Calculated properties

[r2SCAN+D3(BJ)] Ga2SeS in P2/m, #10, 2D slab, 1 ML: ionization potential = 6.19 eV
[r2SCAN+SOC] Ba2Au5Ag5 in Pmmm, #47, Ca incorporated on the Ba sublattice (Ca_Ba) (next to 12 Ag and 6 Au), substituted fraction x = 1/4 (remark: doubtful: it includes the strain energy of another functional's geometry): substitution energy = 0.06 eV
[GGA-PBEsol] CoNi3Cu2Al6 in P4mm, #99, Hg incorporated on the Al sublattice (Hg_Al) (site 2 of 6), 8.33% Hg-doped: density of states within about 0.4 eV of the Fermi level = 0.372 states/eV per atom, spin polarisation near the Fermi level = 2.62 %, net spin moment of the cell = 0.497 μB, largest spin moment on one atom = 0.254 μB
[HSE] Sn2Si3C2Ge3 in I-4m2, In substituting for Si (next to 4 C), 1 in 15: density of states within about 0.4 eV of the Fermi level = 0.082 states/eV per atom
[r²SCAN] CaGe2O5 in P-1, #2, W incorporated on the Ca sublattice (W_Ca), substituted fraction x = 1/4 (remark: doubtful: the moment doesn't fit the electron count, so bands are partly filled on this k-mesh): net spin moment of the cell = 3.092 μB, largest spin moment on one atom = 1.612 μB
[HSE] Y3RhAl3Sn2 in P-62m, #189, (10-10)-oriented surface, film 18.6 angstroms in thickness: work function = 3.46 eV
[SevenNet-0 (machine-learned potential)] FeCo2Pt3Ni2 in P4mm, #99, (110)-oriented surface, film 5.7 angstroms in thickness: surface energy = 2.02 J/m2
[LAK] BaMgSi in Pnma, #62 (remark: doubtful: it includes the strain energy of another functional's geometry): formation energy = -0.33 eV/atom
[GGA-PBEsol] Mg4SnSb in P4/mmm, #123, neutral Sb on the Sn site (Sb_Sn), 48-atom cell, μi = μi(pure element) (remark: doubtful): formation energy = 0.21 eV
[LDA] Co2GaGe in Fm-3m, neutral Ge-on-Co antisite, 32-atom cell: density of states within about 0.4 eV of the Fermi level = 0.660 states/eV per atom, spin polarisation near the Fermi level = -7.93 %, net spin moment of the cell = 6.492 μB, largest spin moment on one atom = 0.512 μB
[GGA-PBEsol] HfTi2C2 in R-3m, #166, (11-20)-oriented surface, film 7.9 angstroms in thickness: density of states within about 0.2 eV of the Fermi level = 0.691 states/eV per atom
[r2SCAN+SOC] PdSe2 in Pa-3, #205, Pb incorporated on the Pd sublattice (Pb_Pd), substituted fraction x = 1/8 (remark: doubtful): substitution energy = 0.75 eV
[HSE] Cd2SnGeP2As2 in C2, #5: electron effective mass = 0.06 m_e
[MACE-MPA-0 (machine-learned potential)] AgCuZn2 in R-3m, #166, (11-20)-oriented surface, film 6.9 angstroms in thickness: surface energy = 0.89 J/m2
[HISS] Sc5PSe4 in I4/m, #87, Br incorporated on the Se sublattice (Br_Se), substituted fraction x = 1/12: density of states within about 0.4 eV of the Fermi level = 0.309 states/eV per atom
[PET-OMat-S (machine-learned potential)] V8Sn in I4/mmm: lowest optical phonon at the zone centre (negative if imaginary) = 103.2 cm⁻¹
[GGA-PBEsol] Sr2AgSn5 in I4mm: density of states within about 0.4 eV of the Fermi level = 0.430 states/eV per atom
[r²SCAN] Ca2Ag5Zn2 in P4/mmm, #123, Cd incorporated on the Zn sublattice (Cd_Zn), substituted fraction x = 1/8: density of states within about 0.4 eV of the Fermi level = 0.366 states/eV per atom
[MS-PBEl] Au2Ag3Pd5Sn2 in Cm, #8 (remark: doubtful: it includes the strain energy of another functional's geometry): formation energy = -0.21 eV/atom
[GGA-PBEsol] Co8N in Fm-3m, #225: density of states within about 0.4 eV of the Fermi level = 1.084 states/eV per atom, spin polarisation near the Fermi level = -50.21 %, largest spin moment on one atom = 1.910 μB
[r²SCAN] Zr3Pd4Sb4 in P1, #1, neutral missing Zr atom (v_Zr) (8-fold site), calculated in a cell of 33 atoms: density of states within about 0.4 eV of the Fermi level = 0.436 states/eV per atom
[vdW-DF] Ba2LaRuO6 in P-1, #2, neutral La on the Ba site (La_Ba), 30-atom cell, μi = μi(pure element) (remark: not the ground state; doubtful: it includes the strain energy of another functional's geometry): formation energy = -1.47 eV
[r²SCAN] ZrTi3N4 in I4/mmm, #139: lattice constant a = 4.349 Å, lattice constant c = 8.644 Å, density = 5.908 g/cm³, mean distance to the nearest neighbour = 2.142 Å, shortest distance between two atoms = 2.106 Å
[PBEsol+U] MgMoO4 in Cmcm, #63, neutral interstitial Cu atom (Cu_i), calculated in a cell of 36 atoms: calculated widest gap near the Fermi level = 2.145 eV, calculated gap between filled and empty levels = 0.238 eV [measured: MgMoO4 (C2/m): optical gap = 4.97 eV (the energy at which the edge's Urbach tails converge, from 100 to 500 K, by optical absorption, on a single crystal)]